DFT results

| formula | space group | system | measured | functional | remark | result |
|---|---|---|---|---|---|---|
| BaSr2As2 | P-3m1 | - | - | PBEsol+D3 | - | calculated E_g 1.44 eV |
| Cu2Ga2Se3S | C2 | - | - | DFT-LDA | - | formation energy from the elements -0.47 eV/atom |
| ramsdellite TiO2 | Pnma | +2.4% biaxial strain in the (100) plane | unstrained TiO2 (Pnma): volume 11.43 Å³/atom (diffraction) | GFN1-xTB (tight binding) | - | volume per atom 10.2 Å^3/atom |
| SrMg2Bi2 | I4/mmm | - | - | GW (G0W0@r2SCAN) | - | calculated E_g 0.56 eV |
| Sn2PbSi5 | P-42m | -2.25% uniaxial strain along [001] | - | DFT-LDA | - | lowest optical phonon frequency at Γ (imaginary shown as negative) 57.75 cm⁻¹ |
| TiFeCoGa | F-43m | using the TiFeCoAl cell parameters | - | HSE06 hybrid DFT | - | calculated E_g 1.03 eV |
| Sc2AuIn | P4/mmm | P = 2 GPa | - | HSE06 hybrid DFT | - | DOS within ~0.2 eV of E_F 0.387 states/eV per atom |
| Li2ScBO4 | I-4 | - | - | optPBE-vdW | doubtful | directionally averaged hole effective mass (harmonic mean) 3.643 m₀ |